Calculated properties

Calculations on Au<sub>3</sub>Mn<sub>2</sub>Ni<sub>3</sub> [P-4m2, no. 115] with DFT (PBEsol) yield a calculated band gap of 0.0 eV.

With WC, we obtain for tetragonal GeO<sub>2</sub> a hole mass (harmonic mean over directions) of 1.298 m_e.

Calculations on MgNSbSi [P3m1, no. 156] (under uniaxial strain of +1% in the [0001] direction) with revPBE yield an energy relative to the unstrained cell of 0.585 meV/atom and a uniaxial stress, positive in tension of 0.895 GPa.

Calculations on brookite TiO2 [Pbca] (+3% uniaxial strain along [010]) with GFN1-xTB (tight binding) yield a volume of 10 Å³ per atom. In the lab, unstrained TiO2 (Pbca) shows a volume of 10.72 Å³/atom (diffraction).